Calculated properties

At the r²SCAN level, K3CaHP2O8 (C2/m) shows a V/N of 13.9 Å³ per atom.

According to r²SCAN, Ca3 Cl2 Nb4 O12 (C2/c, monoclinic) has a V/N of 13.8 Å³ per atom.

At the r²SCAN level, Ba1 Cs1 Hf4 N2 Sb4 (P4/mmm, tetragonal) shows a V/N of 26.7 Å³ per atom.

At the r2SCAN+rVV10 level, Mg1 O4 Sc2 (Fd-3m, cubic) shows a V/N of 11.8 Å³ per atom.

At the r²SCAN level, Heusler Co$_{2}$MnSb shows a V/N of 13.3 Å³ per atom.

At the r²SCAN level, Ga1 W3 (Pmma, orthorhombic) shows a V/N of 15.4 Å³ per atom.

According to r²SCAN, B3 Ni1 Sc1 (P-6m2, hexagonal) has a V/N of 9.3 Å³ per atom.

According to r2SCAN+rVV10, La2 Rb2 S3 (R-3m, rhombohedral) has a V/N of 34.4 Å³ per atom.

At the r²SCAN level, Ag1 Cu2 Zn3 (Immm, orthorhombic) shows a V/N of 13.5 Å³ per atom.

According to r²SCAN, S16 Ti15 (Cm, monoclinic) has a V/N of 15.4 Å³ per atom.

At the r2SCAN+rVV10 level, Ge1 In4 Te4 (P-3m1, trigonal) shows a V/N of 34.2 Å³ per atom.

According to r2SCAN+rVV10, CsRbPdGe2 (C2) has a V/N of 31.4 Å³ per atom.

According to r²SCAN, Al4 C3 N1 Sm1 (Cm, monoclinic) has a V/N of 12.2 Å³ per atom.

According to r²SCAN, Fe2Co3Ga (P-3m1) has a V/N of 11.4 Å³ per atom.

According to r2SCANh, Cu5 In1 Se8 Si2 (P1, triclinic) has a V/N of 21.7 Å³ per atom.

At the r2SCAN+rVV10 level, alpha-vanadyl sulfate shows a V/N of 10.7 Å³ per atom. When it is measured, the volume is 11.48 Å³/atom (diffraction).